Calculated properties

[r2SCAN meta-GGA] β-NaFeO2-type magnesium silicon nitride, (010) face, 6.5 Å slab: theoretical band gap = 3.19 eV [measured: bulk MgSiN2 (wurtzite-type superstructure, orthorhombic, Pna21): band gap 5.6 eV (powder, X-ray absorption and emission spectroscopy)]
[MACE-MPA-0 (machine-learned potential)] cubic ordered Zn0.5Cd0.5In2O4 [F-43m]: mean atomic volume = 13.9 Å3/atom
[DFT-LDA] MoSi2-type FeAl2 [I4/mmm], (100) surface, 5.9 Å film (remark: doubtful): work function φ = 4.20 eV
[DFT (PBE)] In [I4/mmm], (001) surface, 9.1 Å film: surface energy per unit area = 0.39 J/m^2 [measured: In (I4/mmm): mean surface energy 0.674 J/m² (high temperature, near melting point)]